ordered Hf₀.₂₅Zr₀.₂₅Ti₀.₅Mo₂ [P3m1]
functional: PET-OMat-S (machine-learned potential)
bulk modulus K: 188 GPa

YAlN2 [R-3m]
functional: PET-MAD-S 1.6 (machine-learned potential)
bulk modulus K: 187 GPa

O₆SnSrTi₂ [Amm2]
functional: DFT-PBE
average volume per atom: 12.8 Å^3/atom

ordered Cs₀.₅Rb₀.₅I [P4/mmm]
functional: DFT-PBEsol
density: 4.469 g/cc
mean NN distance: 3.848 Å
lattice constant a: 6.285 Å
lattice parameter c: 4.442 Å
⟨d⟩ from the I site to its 8 NNs: 3.848 Å

CdMg [P-6m2], on the lattice of CdZn
functional: DFT (LDA)
elastic stiffness constant C13: 75.25 GPa
elastic stiffness constant C33: 110.4 GPa
elastic stiffness constant C44: 28.91 GPa
polycrystalline Poisson's ratio ν (Hill average): 0.338
longitudinal sound velocity vl (polycrystalline): 4.973 km s⁻¹
aggregate shear-wave velocity VS: 2.458 km s⁻¹

BN [P6̄m2]
functional: rev-vdW-DF2
average volume per atom: 8.8 Å^3/atom
expt.: BN (F-43m): volume = 5.91 Å³/atom (diffraction)

As₂BaCoPt [I4̄m2], at the lattice parameters of BaCoNiAs₂
functional: PW91
DOS within ~0.2 eV of EF: 0.681 states/eV per atom
spin polarization near EF: 12.38 %

GeInSbSe4, sheet
functional: DFT-PBE
electron affinity χ: 4.89 eV

AlBiO₆Sc₂ [R3]
functional: HSEsol
computed band gap Eg: 3.90 eV

ordered W₀.₅Mo₀.₅S₁.₅Se₀.₅, ultrathin sheet, uniaxial strain of -1.6% in the sheet plane, transverse to the shortest primitive vector
functional: GFN1-xTB (tight binding)
elastic strain energy: 2.393 meV/atom
2D uniaxial stress σ (positive in tension): -1.596 N/m

AlBi₂LiPb [Pmmm]
functional: DFT (LDA)
average volume per atom: 29.8 Å^3/atom

AgBiSe₂ [P4/mmm]
functional: DFT (LDA)
average volume per atom: 23.6 Å^3/atom
expt.: AgBiSe2 (R-3m): volume = 24.77 Å³/atom (diffraction)

ZrSiGe2 [P3m1]
functional: PET-OMat-S (machine-learned potential)
shear modulus (VRH average): 18.14 GPa
Young's modulus E in the Hill approximation: 50.43 GPa
elastic stiffness constant C11: 73.82 GPa
elastic stiffness constant C12: 64.36 GPa
elastic stiffness constant C13: 75.67 GPa
elastic stiffness constant C33: 181.8 GPa

ordered Zr₀.₅Ti₀.₅O₂ [Cmmm], biaxially strained by +2% in the (001) plane
functional: DFT-PBE
remark: doubtful
electron effective mass m*: 0.91 m_e

AgScO2 [R3m]
functional: MACE-MPA-0 (machine-learned potential)
formation energy: -2.31 eV per atom

SnGeF8 [C2/m]
functional: DFT (LDA)
electron effective mass m*: 0.58 m_e

TlYS2 [R-3m], on the lattice of TlBiS2
functional: GLLB-SC
directionally averaged hole effective mass (harmonic mean): 0.399 m_e

MgPb₄S₃Se₂ [Cm]
functional: mBJ
directionally averaged hole effective mass (harmonic mean): 0.277 m_e

ordered In₀.₂₅Ga₀.₇₅Se₀.₇₅S₀.₂₅ [P3m1], biaxially strained by +2.4% in the (0001) plane
functional: HSE06@PBE
computed band gap Eg: 0.95 eV

O₈RhSbSr₄ [C2/m], +2.25% uniaxial strain parallel to [010]
functional: PET-MAD-S 1.6 (machine-learned potential)
average volume per atom: 14.5 Å^3/atom

Al₄In₂NSb₅ [P3m1]
functional: DFT (LDA)
average volume per atom: 27.1 Å^3/atom

IrSn₂ [Fm3̄m], external pressure of 1 GPa
functional: SCAN
average volume per atom: 20.7 Å^3/atom
expt.: IrSn2 (Fm-3m) at ambient pressure: volume = 21.22 Å³/atom (diffraction)

AlTiW [P6̄m2]
functional: DFT-PBE
average volume per atom: 16.0 Å^3/atom

LiTi3O6 [P-3m1]
functional: DFT-PBEsol
magnetic moment: 0.10 μB/atom

AuNiSn₈ [C222]
functional: DFT-r2SCAN
formation energy: 0.01 eV per atom

fluorite HfO₂
functional: DFT-PBEsol
remark: doubtful: it includes the strain energy of another functional's geometry
formation energy: -3.50 eV per atom
expt.: HfO2 (phase not stated): formation enthalpy = -1118 kJ/mol (298 K)

LiMnO₂ [R3m]
functional: DFT-PBE
remark: not the ground state
lattice constant a: 2.961 Å
lattice parameter c: 15.29 Å
density: 4.027 g/cc
mean NN distance: 2.060 Å
expt.: LiMnO2 (orthorhombic, Pmmn): density = 4.2 g/cm³

KO₆ScSn₂ [Amm2]
functional: DFT-r2SCAN
average volume per atom: 13.3 Å^3/atom

SrZrO3 [Imma]
functional: LAK
remark: doubtful: it includes the strain energy of another functional's geometry
formation energy: -3.65 eV per atom
expt.: SrZrO3 (Pnma): formation enthalpy = -3.6634 eV/atom (298 K)

GaLi₂Pt [F4̄3m], biaxially strained by +1.5% in the (110) plane
functional: DFT-PBEsol
DOS within ~0.2 eV of EF: 0.342 states/eV per atom
avg. Fermi velocity vF: 8.573 10⁵ m/s
elastic strain energy: 2.955 meV/atom
mean in-plane stress (negative in compression): 2.360 GPa

LaBiScAlO6 [I-4]
functional: SevenNet-l3i5 (machine-learned potential)
remark: without LO-TO splitting
highest Γ-point phonon frequency: 704 cm⁻¹

FeMnNi₆ [P4/mmm]
functional: WC
DOS within ~0.2 eV of EF: 0.739 states/eV per atom
spin polarization near EF: -37.27 %
largest local spin magnetic moment μ_spin: 3.286 Bohr magnetons